[MACE-MPA-0 (machine-learned potential)] Sr2YSbO6 (space group I4/m): formation energy from the elements = -2.83 eV per atom
[B3LYP] Ga2AlN3 (space group P3m1), [11-20] axis strained uniaxially by -1.5%: calculated E_gap = 4.26 eV; vs measured: Ga2AlN3 (alloy, P63mc): band gap 4.09 eV (film, photoluminescence peak)
[GGA-PBEsol] CoSb6S2 (space group P-62m): electronic density of states at the Fermi level N(EF) = 0.752 states/eV per atom
[GGA-PBEsol] Pb2MoO5 (space group C2/m), +3% uniaxial strain along [100]: calculated E_gap = 2.68 eV; vs measured: unstrained Pb2MoO5 (C2/m): band gap 4.25 eV (single crystal, optical absorption edge)
[MACE-MPA-0 (machine-learned potential)] La2NiSiO6 (space group P4/mmm) (remark: not the ground state; without LO-TO splitting): highest phonon wavenumber at q = 0 (without LO–TO splitting) = 807 cm-1
[r²SCAN] CoAgCu (space group P3m1), -4.5% isotropic strain within the (0001) plane: calculated E_gap = 0.00 eV
[GGA-PBE] Cu2AlGaO4 (space group P-3m1), -2.4% isotropic strain within the (10-10) plane (remark: doubtful): hole effective mass (harmonic mean over directions) = 3.008 m0
[GGA-PBE] Sn2CrWTe6, sheet, on the lattice of Ge2CrWTe6: DOS within ~0.2 eV of EF = 0.695 states/eV per atom, spin polarisation in the vicinity of the Fermi level = -4.44 %, largest single-site spin moment (m_max) = 2.700 μ_B
[SevenNet-0 (machine-learned potential)] MgGe2ZnO4 (space group P3m1) (remark: without LO-TO splitting): highest phonon wavenumber at q = 0 (without LO–TO splitting) = 566 cm-1
[SevenNet-l3i5 (machine-learned potential)] Cu6SbSn (space group P4/mmm): volume = 14.6 Å^3/atom
[r²SCAN] BaCaTi2O6 (space group P4/mmm), external pressure of 4 GPa: volume = 11.9 Å^3/atom
[rev-vdW-DF2] W2Mo2SeTe7 (space group P3m1), -3% biaxial strain in the (0001) plane: CBM effective mass = 0.46 m0
[GGA-PBE] InLiO (space group P4/mmm), external pressure of 7.5 GPa: DOS within ~0.2 eV of EF = 0.129 states/eV per atom
[LAK] KScHf2O6 (space group I-42m): formation energy from the elements = -3.49 eV per atom
[MACE-MPA-0 (machine-learned potential)] Pb2Sn2SeTe3 (space group Pmmm): volume = 32.9 Å^3/atom
[LDA] ZrTe2 (space group P-3m1): volume = 27.7 Å^3/atom
[WC] zinc-blende GaP (remark: doubtful: it includes the strain energy of another functional's geometry): formation energy from the elements = -0.41 eV per atom; vs measured: formation enthalpy -102.5 kJ/mol (cubic, 298 K)
[PBE+D3(BJ)] NaTl-type LiIn: average band velocity magnitude at EF = 6.184 10⁵ m/s
[GGA-PBEsol] hexagonal CdS, +3% isotropic strain within the (0001) plane: volume = 25.4 Å^3/atom; vs measured: unstrained CdS (P63mc): volume 25.12 Å³/atom (diffraction)
[PET-OMAD-S (machine-learned potential)] ordered GeS0.5Te0.5 (space group Pm): volume = 24.3 Å^3/atom
[r²SCAN] tiemannite (HgSe): volume = 29.6 Å^3/atom; vs measured: volume 28.15 Å³/atom (diffraction)
[PBE+D3] Mg2TlAlCl8 (space group Cmmm), external pressure of 1.5 GPa: calculated E_gap = 1.75 eV
[GGA-PBEsol] SnSi5C6 (space group P3m1): formation energy from the elements = -0.01 eV per atom
[LDA] Ni3CuBi2 (space group P-6m2): calculated E_gap = 0.00 eV
[GGA-PBE] Cr4Ti2Si5 (space group Ibam): unit-cell parameter a = 7.423 angstrom, b = 15.76 angstrom, cell parameter along the c axis = 4.792 angstrom
[GGA-PBE] CoPt3Ge4 (space group Pm), +2.25% isotropic strain within the (001) plane: elastic strain energy = 10.77 meV atom⁻¹, mean in-plane normal stress in the tension-positive convention = 4.784 GPa
[HSE06@PBE] cubic perovskite CsCaBr3 (space group Pm-3m): calculated smallest valence-to-conduction band gap at the same k-point = 5.819 eV
[PET-MAD-S 1.6 (machine-learned potential)] ordered Sc0.5Ga0.5N (space group R-3m): volume = 10.3 Å^3/atom
[GGA-PBE] Al2B2N3P (space group Amm2): calculated E_gap = 0.23 eV
[GFN1-xTB (tight binding)] Si7C (space group P-43m): bulk modulus K = 106 GPa
[AM05] NbMoCSi (space group P3m1), ordered P3m1 structure with 57% unlike-atom pairs (remark: doubtful: it includes the strain energy of another functional's geometry): formation energy from the elements = -0.25 eV per atom
[MACE-MPA-0 (machine-learned potential)] TaNb5N6 (space group P-6m2), +2.4% biaxial strain parallel to (0001), zero out-of-plane strain: elastic strain energy = 29.66 meV atom⁻¹, mean in-plane normal stress in the tension-positive convention = 17.45 GPa